Calculated properties

Compound  Symmetry  Method  Remark  Result  experimental value
AgCuTi<sub>2</sub>  No. 99  DFT (PBE)  doubtful: it includes the strain energy of another functional's geometry  formation energy -0.1 eV per atom  -
α-Li<sub>2</sub>O  -  DFT (PBE)  -  density 1.997 g/cm³; mean distance to the nearest neighbour 2.006 Å; lattice constant a 4.632 Å; mean distance from the O site to its 8 nearest neighbours 2.006 Å  density = 2013 kg/m³ (298 K), a = 4.628 Å (antifluorite)
CoPd  Pm-3m  AM05  -  magnetic moment 1.1 μB per atom  CoPd (alloy, Fm-3m): saturation moment per atom = 1.165 μB (magnetic induction)
CCr<sub>2</sub>Mo<sub>2</sub>N<sub>3</sub>  No. 156  r2SCAN meta-GGA  -  density of states within about 0.4 eV of the Fermi level 0.482 states/eV per atom  -